First-principles data

Compound	Space group	Functional	Volume per atom [Å³ per atom]	observed
YAl2InN4	P2/m	PET-OMat-S+D3(BJ) (machine-learned potential)	10.8	-
orthorhombic TaW2Mo	Imm2	EAM (force field)	16.3	-
monoclinic HfZrTiNi4As4	Pm	r²SCAN	15.4	-
trigonal AlBN2	P3m1	PET-MAD-S 1.6 (machine-learned potential)	8.2	-
triclinic KAsH	P1	GGA-PBEsol	25.8	-
Cs2TiClBr5	I4mm	r²SCAN	34.6	-
monoclinic LaY3Te4O4	C2	r²SCAN	21.5	-
monoclinic CdAl4Sb2As2Se	Pm	TM	26.1	-
tetragonal Zr4IrPt	P4/mcc	GGA-PBEsol	19.6	-
orthorhombic Sr2HfTe4	Pbam	r²SCAN	35.3	-
Y2GeCl2	P-3m1	r²SCAN+D3(BJ)	26.2	-
CuAg3Hg2Si2S8	P1	r²SCAN	21.5	-
tetragonal Sr5CaZn4	P4/mmm	r²SCAN	33.0	-
orthorhombic CuMoO4	Cmcm	r²SCAN	12.8	CuMoO4 (P-1): volume = 11.13 Å³/atom (diffraction)
BeZnS2	Cm	GGA-PBEsol	16.7	-
PbZn2CdSSe3	Pmm2	SCAN+rVV10	26.4	-
orthorhombic TaMoSi	Pnma	GGA-PBEsol	15.2	-
monoclinic Au6AgIn3	P21/m	r²SCAN	20.2	-
monoclinic Sr2Pd4BiSb	C2/c	r²SCAN	24.2	-
monoclinic Y4Hf2As5P	Cm	MACE-MPA-0 (machine-learned potential)	22.5	-
orthorhombic La3Pt3InGa2	Amm2	GGA-PBEsol	21.7	-
trigonal Cs2MgFeH6	P-3m1	GGA-PBEsol	15.9	-
cubic Li4V4Os4SnPb3	P-43m	HSE	15.1	-
tetragonal LaAgMo2O8	I-4	GGA-PBEsol	13.6	-